Calculated properties

hybrid DFT (HSE06) run on WS2, sheet, biaxial strain ε∥ = -1% finished: electron affinity χ = 3.77 eV
DFT-PBEsol run on TaInSn2O6 in P4/mmm finished: mean atomic volume = 13.7 Å³/atom
PBE+D3(BJ) run on WVS2Se2 in P3m1, keeping the TaWS2Se2 lattice finished: magnetic moment per atom = 0.14 μB per atom
PET-MAD-S 1.6+D3(BJ) (machine-learned potential) run on Cs2GeF6 in Fm-3m finished: mean atomic volume = 19.7 Å³/atom [experiment: volume 20.18 Å³/atom (diffraction)]
DFT-PBE run on Ga3Al2Sb5 in R3m (remark: doubtful: the gap is so narrow that the bands may be crossed or inverted) finished: calculated Eg^dir = 0.091 eV [experiment: Al0.4Ga0.6Sb (alloy, F-43m): band gap 1.16 eV (300 K, cast ingot, p-type 8.6e17 to 2.8e18 cm-3, optical)]
DFT-PBEsol run on Ga2Al2P3As in Pm, under 1.5 GPa pressure finished: mean atomic volume = 20.5 Å³/atom
DFT-PBEsol run on Mg5STe4 in R3m finished: calculated Eg^dir = 1.792 eV
MACE-MPA-0 (machine-learned potential) run on K2BiNbO6 in Fm-3m (remark: without LO-TO splitting) finished: ω_max(Γ) = 746 cm^-1